DFT results

HSE06@PBE run on ordered Al0.25Ga0.75P0.25As0.75 (space group Pm) finished: calculated minimum direct energy gap = 1.651 eV
r2SCAN0 run on ordered ZnS0.8Se0.2 (space group R3m) finished: calculated minimum direct energy gap = 3.848 eV
DFT-HSE06 run on Hf2S6Zr (space group P-3m1) finished: calculated minimum direct energy gap = 2.421 eV
DFT-PBE run on ordered Mg0.4Zn0.6O (space group R3m), at 4 GPa finished: calculated minimum direct energy gap = 1.369 eV; vs lab value: Mg0.4Zn0.6O (alloy, wurtzite, P63mc): optical gap 4.35 eV (film, 298 K, direct-gap plot, excitonic edge, barrier layer, optical transmittance)
PBE0@PBE run on LuAlO3 (LuAP) (space group Imma), +1.5% shear strain between [100] and [010] finished: calculated minimum direct energy gap = 7.118 eV
HSE06@PBE run on ordered SnS0.6Se1.4 (space group P3m1), +3% biaxial strain in the (0001) plane, other dimensions held finished: calculated minimum direct energy gap = 1.436 eV
GW (G₀W₀@PBE) run on CuAu-ordered In0.5Ga0.5P (space group P-4m2), +1% biaxial strain in the (001) plane finished: calculated minimum direct energy gap = 1.284 eV; vs lab value: unstrained In0.5Ga0.5P (alloy, F-43m): band gap 1.9 eV (298 K, direct, random alloy (disordered Ga/In))
HSEsol run on O2SnZn (space group P4mm) finished: calculated minimum direct energy gap = 2.650 eV
HSE06@PBE run on ordered Hf0.6Zr0.4Se2 (space group P-3m1) finished: calculated minimum direct energy gap = 2.020 eV
SCAN run on Cu2ZnSnS4 (copper zinc tin sulfide) (space group I-42m), +1.6% biaxial strain in the (001) plane (remark: doubtful: the gap is so narrow that the bands may be crossed or inverted) finished: calculated minimum direct energy gap = 0.099 eV
HSE06@PBE run on demicheleite-(Br) (bismuth sulfide bromide), +2.4% uniaxial strain along [010] finished: calculated minimum direct energy gap = 2.722 eV; vs lab value: BiSBr (Pnma): smallest direct gap 2.03 eV (film, photothermal deflection spectroscopy)
HSE06@PBE run on InCl (indium(I) chloride), 2D sheet, on the lattice of InBr finished: calculated minimum direct energy gap = 3.663 eV